Simulation summary

Compound & Symmetry & System & Method & Remark & Result & observed \\
\hline
sillimanite (Al$_2$SiO$_5$) & - & - & PBEsol & - & hole effective mass (harmonic mean over directions) 2.457 m_e & - \\
LaLuO3 & P3m1 & - & MACE-MPA-0 (machine-learned potential) & - & lowest Γ-point phonon frequency excluding acoustic modes (imaginary reported as negative) 42.95 cm^-1 & - \\
V$_3$HfC$_4$ & C2/m & lattice fixed to that of HfTi$_3$C$_4$ & LDA & - & electronic DOS in a window of about ±0.2 eV centered on the Fermi energy 0.567 states/eV per atom & - \\
PdNa$_2$I$_6$ & Fm-3m & - & WC & - & computed bandgap 0.00 eV & - \\
Ag$_3$LiCl$_4$ & C2/m & (001)-plane biaxial strain: +3% & PBEsol & - & conduction-band effective mass 0.30 m_e & - \\
Cs$_2$TeSe$_2$ & Cmc2$_1$ & uniaxial strain ε = +1.6% along [010] & PET-OMAD-S (machine-learned potential) & - & energy relative to the unstrained structure 0.736 meV/atom; uniaxial stress (tension positive) 0.410 GPa & - \\
CdCsSb & P4/nmm & - & PET-OMAD-S (machine-learned potential) & - & bulk modulus B$_0$ 18 GPa & - \\
nitratine (sodium nitrate) & R-3c & at 6 GPa & HSE06@PBE & - & computed minimum direct energy gap 5.580 eV & - \\
CuPt-ordered InGaSb2 & R3m & - & PET-OMat-S (machine-learned potential) & - & atomic volume 33.3 Å³/atom & - \\
zinc-blende cadmium selenide & - & - & r2SCAN & - & atomic volume 28.8 Å³/atom & CdSe (P63mc): volume 28.05 Å³/atom (diffraction) \\
In4P3As & Amm2 & - & PBEsol & doubtful: the gap is so narrow that the bands may be inverted & conduction-band effective mass 0.02 m_e & - \\
anatase TiO2 & I41/amd & at 9 GPa & PBEsol & - & static dielectric constant κ 41.6 & TiO2 (anatase, I41/amd) at ambient pressure: static permittivity 31 (298 K, at 1 MHz) \\
NiCoSi$_4$ & R-3m & - & PBEsol & - & length of lattice vector a 3.768 Å; lattice parameter c 37.07 Å; ρ 5.026 g/cm³; average nearest-neighbour interatomic distance 2.281 Å & - \\
Ru$_3$Ta & Pm-3m & - & PBE & - & elastic modulus C$_{44}$ 172.4 GPa; Voigt-Reuss-Hill Poisson ratio ν$_{VRH}$ 0.298; v$_L$ (polycrystal) 5.774 km s⁻¹; polycrystalline transverse sound velocity 3.099 km s⁻¹; Debye temperature from elastic constants 419.7 K & - \\
zinc-blende CdS & F-43m & -1.5% biaxial strain in the (110) plane & PBEsol & - & energy relative to the unstrained structure 3.461 meV/atom; ⟨σ$_∥$⟩ (tension positive) -1.321 GPa & - \\
PtZrS$_2$Se$_2$ & P3m1 & - & PBE+D3(BJ) & - & length of lattice vector a 3.673 Å; lattice parameter c 11.22 Å; ρ 6.440 g/cm³; average nearest-neighbour interatomic distance 2.536 Å & - \\
PZT 50/50 & P4mm & uniaxial strain ε = -3% along [110] & PET-MAD-S 1.6 (machine-learned potential) & - & atomic volume 13.6 Å³/atom & - \\
InCu$_2$ScO$_4$ & C2/m & - & PBEsol & - & Debye temperature from elastic constants 374.8 K & - \\
AgCuAs2S2 & Pmc21, No. 26 & -0.8% axial strain in the [100] direction & PBEsol & - & electronic DOS in a window of about ±0.4 eV centered on the Fermi energy 0.106 states/eV per atom; energy relative to the unstrained structure 0.225 meV/atom; uniaxial stress (tension positive) -0.416 GPa & - \\
MgS & P63mc & - & MACE-MPA-0 (machine-learned potential) & - & atomic volume 23.2 Å³/atom & MgS (Fm-3m): volume 17.61 Å³/atom (diffraction) \\
cubic germanium telluride & Fm-3m & - & SevenNet-0 (machine-learned potential) & - & G$_H$ 35.97 GPa; Young's modulus (Voigt–Reuss–Hill average) 89.78 GPa; elastic modulus C$_{11}$ 169.4 GPa; elastic modulus C$_{12}$ 4.29 GPa; elastic modulus C$_{44}$ 19.04 GPa; Voigt-Reuss-Hill Poisson ratio ν$_{VRH}$ 0.248 & GeTe (R3m): shear modulus 23.4 GPa (ultrasonic pulse-echo time of flight), Young's modulus 50.9 GPa (resonant ultrasound spectroscopy at room temperature), Poisson's ratio 0.27 (resonant ultrasound spectroscopy at room temperature) \\
zirconium nitride & P6$_3$/mmc & - & PBEsol & - & length of lattice vector a 3.164 Å; lattice parameter c 5.440 Å; ρ 7.408 g/cm³; average nearest-neighbour interatomic distance 2.278 Å & ZrN (NaCl type, Fm-3m): density 7.349 g/cm³ (X-ray density) \\
face-centered cubic gold & - & - & revTPSS & - & electronic DOS in a window of about ±0.2 eV centered on the Fermi energy 0.278 states/eV per atom; avg. Fermi velocity v$_F$ 13.59 10⁵ m/s; G$_H$ 30.17 GPa; Young's modulus (Voigt–Reuss–Hill average) 85.69 GPa; elastic modulus C$_{11}$ 200.6 GPa; elastic modulus C$_{12}$ 168.2 GPa & shear modulus 28 GPa (fcc, polycrystal), Young's modulus 81 GPa (fcc, 293 K), C11 186 GPa (fcc), C12 157 GPa (fcc, single crystal, 298 K) \\
zinc sulfide & P6$_3$/mmc & - & PBE & - & ρ 4.809 g/cm³; average nearest-neighbour interatomic distance 2.562 Å; length of lattice vector a 3.625 Å; lattice parameter c 5.914 Å; mean distance between the zinc site and the 8 closest atoms 2.661 Å & ZnS (phase not stated): density 4.088 g/cm³ (single crystal, 300 K) \\